Calculated properties

Within r2SCAN+rVV10, FeIn24Si11S36 in P1 is found to have a formation energy of -0.56 eV per atom. Within r²SCAN, Zr3N4 in C2/m is found to have a formation energy of -1.77 eV per atom. Within r²SCAN, Na4SiSe4 in Pnma is found to have a formation energy of -1.14 eV per atom. BaGa2GeSe6 in P1 was studied in r2SCAN+rVV10, where its formation energy equals -0.98 eV per atom. Zn16Al15SbO16N16 in Cm was studied in r2SCANh, where its formation energy equals -1.63 eV per atom. Within r²SCAN, Ta44WB90 in C2/m is found to have a formation energy of -0.67 eV per atom. Within r²SCAN, NiPd2F9 in P321 is found to have a formation energy of -1.60 eV per atom. Within r²SCAN, Sc6Mg2C in Fm-3m is found to have a formation energy of -0.23 eV per atom. T1-phase NaNbO3 in Cmcm was studied in r²SCAN, where its formation energy equals -2.73 eV per atom. In the lab, NaNbO3 (orthorhombic perovskite, Pbcm) shows a formation enthalpy of -1299 kJ/mol (powder, 298 K, oxide melt solution calorimetry with thermochemical cycle). Within r²SCAN, Hf3Co2Au3 in P4/mmm is found to have a formation energy of -0.37 eV per atom. Within r²SCAN, Zn2SnO4 in Pnma is found to have a formation energy of -1.53 eV per atom. Within r2SCAN+rVV10, HfBr in R-3m is found to have a formation energy of -1.11 eV per atom. tetragonal NaTaO3 in P4/mbm was studied in r²SCAN, where its formation energy equals -2.89 eV per atom. Measurements on NaTaO3 (orthorhombic perovskite, Pnma) find a formation enthalpy of -1378 kJ/mol (powder, 298 K, oxide melt solution calorimetry with thermochemical cycle). Within r2SCAN+rVV10, hexagonal GeSb2Te4 in R-3m is found to have a formation energy of -0.10 eV per atom. As measured, GeSb2Te4 (R-3m) has a formation enthalpy of -79.14 kJ/mol (layered tetradymite-like, 298 K, silver-saturated, extrapolated from 455-505 K, EMF of galvanic cells). Within r2SCAN+rVV10, Cu2MnSiSe4 in Pmn21 is found to have a formation energy of -0.50 eV per atom. Within r2SCANh, BaTe3 in P-42_1m is found to have a formation energy of -1.10 eV per atom. PmAg2Cd in Fm-3m was studied in r²SCAN, where its formation energy equals -0.29 eV per atom. Within r2SCAN+rVV10, Hf2TiN in Immm is found to have a formation energy of -1.08 eV per atom. Within r2SCAN+rVV10, Hg8Zn3FeTe12 in P1 is found to have a formation energy of -0.23 eV per atom. HgCd3 in P6_3/mmc was studied in r²SCAN, where its formation energy equals 0.01 eV per atom. Measurements on HgCd3 (phase not stated) find a formation enthalpy of -0.74 kcal/mol, or -0.00802 eV/atom. Ti10GeSb6 in P-31m was studied in r²SCAN, where its formation energy equals -0.62 eV per atom. Ba2ZrO3 in Immm was studied in r²SCAN, where its formation energy equals -2.88 eV per atom. NiHf7O16 in P1 (non-spin-polarized) was studied in r2SCAN0, where its formation energy equals -3.42 eV per atom. Within B3LYP, NaCu7Zn16Al8S32 in I-42m is found to have a formation energy of -1.08 eV per atom.